| Compound | Symmetry | Case | observed | Functional | Remark | Result |
|---|---|---|---|---|---|---|
| cubic AlAs | - | -0.8% biaxial strain in the (110) plane | - | WC | - | mh* (harmonic average over directions) 0.234 m_e |
| TiSiC₂ | P-4m2, no. 115 | +1% biaxial strain in the (110) plane | - | PBE | - | electron band mass 0.50 m_e |
| TiAl | P-6m2, no. 187 | 1 + 1 superlattice | - | r2SCAN | doubtful | intraband plasma frequency ωp (isotropic average) 4.795 eV; intraband plasma frequency ωp (E ∥ ab) 5.040 eV; c-axis unscreened plasma energy 4.264 eV; direction-averaged ρλ 10.49 10⁻¹⁶ Ω m²; ab-plane ρ × λ 10.37 10⁻¹⁶ Ω m²; out-of-plane (c-axis) ρλ product 10.74 10⁻¹⁶ Ω m² |
| La₂Se₃ | P-3m1, no. 164 | - | - | PET-OMAD-S (machine-learned potential) | - | mean atomic volume 29.4 Å³/atom |
| InGa2AlP4 | P-4m2 | - | - | PBEsol | - | mh* (harmonic average over directions) 0.227 m_e |
| HfNbC₂ | P4/mmm, no. 123 | - | - | PET-OMat-S (machine-learned potential) | without LO-TO splitting | top zone-centre optical mode 599 cm⁻¹ |
| Cu3TaS4 | I-42m | - | - | PBEsol | - | calculated density 5.713 g/cc; average nearest-neighbor distance 2.270 Å; unit-cell edge length a 5.271 Å; c-axis lattice parameter 10.46 Å; mean bond length between the Ta site and its 4 nearest neighbours 2.303 Å |
| rhombohedral LaAlO₃ | - | -0.5% biaxial strain in the (0001) plane | unstrained LaAlO3 (R-3c): thermal conductivity = 11.5 W/(m K) (295 K, dc heated bar), thermal conductivity = 9 W/(m K) (295 K) | PET-OMat-S (machine-learned potential) | - | average κL at 300 K 6.548 W/(m·K); phonon thermal conductivity κph in the plane normal to c at 300 K 5.959 W/(m·K); lattice contribution to the c-axis thermal conductivity at 300 K 7.725 W/(m·K); Tr(κL)/3 at 300 K with zero isotopic mass variance 6.553 W/(m·K) |
| Sc₂InN₃ | I4/mmm, no. 139 | -1.2% uniaxial strain along [001] | - | PBEsol | - | mean atomic volume 11.6 Å³/atom |
| fluorite-type PtGa₂ | Fm-3m, no. 225 | -2% biaxial strain in the (110) plane | unstrained PtGa2 (Fm-3m): resistivity = 19.05 μΩ cm (single crystal, 293 K, four-probe) | PBEsol | - | resistivity ρ at 300 K 11.4 μΩ-cm |
| WSiC₂ | P-4m2, no. 115 | - | - | r2SCAN | - | calculated density 8.395 g/cc; average nearest-neighbor distance 1.933 Å; unit-cell edge length a 3.156 Å; c-axis lattice parameter 9.374 Å; mean bond length between the W site and its 4 nearest neighbours 2.030 Å |
| AgGaTe2 | I-42d | - | longitudinal speed of sound = 2.99 km/s, Debye temperature = 212 K (chalcopyrite) | PBEsol | - | C33 62.06 GPa; C44 24.35 GPa; isotropic Poisson ratio (VRH) 0.336; polycrystalline P-wave velocity 3.489 km/s; speed of sound (shear waves, polycrystal) 1.734 km/s; elastic-constant Debye temperature TD 186.8 K |